Simulation summary

[DFT (LDA)] hexagonal yttrium oxide (space group P-3m1), sheared by +5.4% between the [0001] and [11-20] axes: calculated bandgap = 4.02 eV; vs lab value: unstrained Y2O3 (cubic, Ia-3): band gap 5.6 eV
[AM05] Ag2HgSnS3Se (space group Cm), +2% axial strain in the [010] direction: calculated bandgap = 0.00 eV
[LDA (VWN)] ordered Ba2Zn0.5Cd0.5 (space group Cmmm): calculated bandgap = 0.00 eV
[RS-DDH] Cs2NaAlBr5F (space group I4mm): calculated bandgap = 5.37 eV
[GW (G0W0@HSE06)] Li2YScI8 (space group C2/m): calculated bandgap = 4.04 eV
[PBEsol+DMFT] Ta2Nb (space group P4/nmm): calculated bandgap = 0.00 eV
[DFT-PBEsol] ZnTe (space group F-43m), -0.5% biaxial strain in the (001) plane: calculated bandgap = 1.24 eV; vs lab value: unstrained ZnTe (F-43m): band gap 2.3 eV (bulk)
[r²SCAN+D3(BJ)-ATM] MgHfF6 (space group C2/m): calculated bandgap = 8.49 eV
[DFT-PBEsol] 2H-silicon carbide (space group P63mc), +0.8% axial strain in the [1-100] direction: calculated bandgap = 2.12 eV; vs lab value: unstrained SiC (2H, P63mc): band gap 3.2 eV
[HSE12] V2MoO8 (space group Cmm2), (001) plane strained biaxially by +1%: calculated bandgap = 2.51 eV
[hybrid DFT (HSE06)] CeAg2Ga (space group Fm-3m): calculated bandgap = 0.00 eV
[r²SCAN+SOC] C54 titanium disilicide: calculated bandgap = 0.00 eV; vs lab value: band gap 0 eV (face-centred orthorhombic, a metal, no gap)
[HSE06+D3(BJ)] InGaO3 (space group Cmc21): calculated bandgap = 3.40 eV; vs lab value: InGaO3 (β-Ga2O3 type, C2/m): band gap 3.3 eV (approximate)
[DFT (r2SCAN)] Nb3Rh (space group Pm-3n), ε_biax = +1.5% in the (001) plane, all other strains zero: calculated bandgap = 0.00 eV; vs lab value: unstrained Nb3Rh (Pm-3n): band gap 0 eV (a metal, no gap)
[hybrid DFT (HSE06)] BaSr3Li4Sb4 (space group C2/m): calculated bandgap = 1.33 eV
[hybrid DFT (HSE06)] Mg2Hf2AsP3 (space group Pm), pressurized to 6 GPa: calculated bandgap = 0.00 eV
[PBEsol+D3] Ba2SrIn2As2P2 (space group Cm): calculated bandgap = 0.35 eV
[DD-r²SCANH] Na3TaSSe3 (space group R3m), lattice fixed to that of Ag3TaSSe3: calculated bandgap = 4.71 eV
[r²SCAN+SOC] Y2ZrScSn4 (space group Cm): calculated bandgap = 0.00 eV
[revTPSS] GeSi2 (space group Imma), +1% axial strain in the [010] direction: calculated bandgap = 0.37 eV
[DD-r²SCANH] Mg2Zr3TiO10 (space group Cm): calculated bandgap = 6.26 eV
[CAM-B3LYP] SrSn3Se4 (space group Cmmm): calculated bandgap = 2.55 eV
[HSE12s] SrHgF4 (space group P4/mmm): calculated bandgap = 4.72 eV
[hybrid DFT (HSE06)] Al2GaN3 (space group R3): calculated bandgap = 4.72 eV; vs lab value: Al2GaN3 (alloy, P63mc): band gap 4.87 eV (film, optical transmittance and reflectance)
[HSEsol] Sr2ZnBiAs (space group Cmc21): calculated bandgap = 0.55 eV
[DFT-PBEsol] In3AlAs2Sb2 (space group P3m1), under uniaxial strain of +2% in the [0001] direction, other dimensions fixed: calculated bandgap = 0.00 eV
[hybrid DFT (HSE06)] IrNiCu (space group I4mm), lattice fixed to that of CoNiCu: calculated bandgap = 0.00 eV
[DFT (LDA)] CsCaLaCl6 (space group P312), lattice fixed to that of CsCaLaBr6 (remark: doubtful: it relaxed to a cell whose proportions differ from the given one's by over 8%): calculated bandgap = 5.04 eV
[B1WC] GaIn2AlN4 (space group Cmmm): calculated bandgap = 1.75 eV
[AM05] ZrCoSi2 (space group R-3m): calculated bandgap = 0.00 eV
[hybrid DFT (HSE06)] Na2Cu2ZrSe4 (space group C2/m): calculated bandgap = 0.50 eV
[hybrid DFT (HSE06)] dinickel boride (space group P-62m): calculated bandgap = 0.00 eV; vs lab value: Ni2B (I4/mcm): band gap 0 eV (metallic, no gap)